First-principles data

Crystal	Space group	Method	Remark	Cell volume per atom [Å³ per atom]	lab value
Ru$_{3}$Co$_{2}$RhAl$_{6}$	Cmmm	SG4	-	12.6	-
BSi2P	I-42d	PET-OMat-S+D3(BJ) (machine-learned potential)	-	14.9	-
Cs$_{2}$K$_{3}$CuBi$_{2}$	R3m	PET-OMat-S (machine-learned potential)	-	42.3	-
La$_{2}$AgF$_{8}$	C2/m	r2SCAN	-	16.6	-
ZnGeCS	P3m1	LDA	-	14.5	-
Ni3Sn	I4/mmm	r²SCAN+rVV10	-	12.4	Ni3Sn (Fm-3m): volume 13.37 Å³/atom (diffraction)
Hf$_{2}$N$_{2}$O	C2/m	MACE-MPA-0 (machine-learned potential)	-	12.0	-
Ag3SiTe4	I-42m	PBEsol	-	29.4	-
IrCu$_{3}$Al$_{6}$	P3m1	PET-OMAD-S (machine-learned potential)	-	14.8	-
Sr$_{2}$AlGeAs	P2$_{1}$/m	r2SCAN	-	29.8	-
cesium hexafluorostannate	P$\bar{3}$m1	PBEsol	-	19.0	-
hafnium germanate	P2$_{1}$2$_{1}$2	MACE-MPA-0 (machine-learned potential)	-	10.9	HfGeO4 (I41/a): volume 10.34 Å³/atom (diffraction)
Fe$_{2}$GeO$_{5}$	Cmcm	rigid-ion Morse (force field)	-	10.6	-
CsPbSe$_{3}$	P$\bar{1}$	r2SCAN	-	38.7	-
NaNi2In2	P-1	GAM	-	22.0	-
Ca$_{2}$Ag	P$\bar{6}$2m	PBEsol	-	29.3	-
Ag$_{2}$AuIn	Fm$\bar{3}$m	r2SCAN	-	18.4	-
CaO$_{4}$Cl$_{2}$	Ccce	r²SCAN+D3(BJ)	-	14.2	volume 14.84 Å³/atom (293 K, diffraction)
ordered WGe$_{0.5}$Si$_{1.5}$	P2$_{1}$/m	r2SCAN	-	13.8	-
Po$_{3}$Se	Im$\bar{3}$m	WC	-	33.1	-
RuPt$_{4}$Pd	P4/mmm	r2SCAN	-	14.9	-
MoCu$_{5}$	P2/m	PBEsol	-	12.2	-
Fe2IrRh6	C2/m	MACE-MPA-0 (machine-learned potential)	-	13.8	-
CsOsNO3	Pnma	PBEsol	-	20.3	volume 20.53 Å³/atom (diffraction)
CuHfNS	R-3m	HSE06	-	14.1	-
Mn3Rh2Se8	C2/m	HISS	not the ground state	22.4	-
Hf$_{2}$MoWO$_{10}$	Pm	SCAN	-	12.7	-
HfAuAl	P$\bar{6}$2m	PBEsol	-	17.9	-
IrIn2	Fm-3m	LDA	-	20.6	-
MgTaRu2	Fm-3m	r2SCAN	-	15.1	-
Ru4Pt	P63/mmc	PET-OMAD-S (machine-learned potential)	-	13.6	-
La$_{6}$CuSe$_{5}$	C2/m	r²SCAN+D4	-	28.3	-